Calculated properties

rhombohedral CaCO3 [#160] / HSE06 / V/N 11.6 Å3/atom [measured: CaCO3 (R-3c): volume 12.14 Å³/atom (diffraction)]
monoclinic Li4SbS2Br3 [#11] / r2SCAN+D4 / theoretical density 3.63 g/cm³ / energy above the convex hull of competing phases 29 meV per atom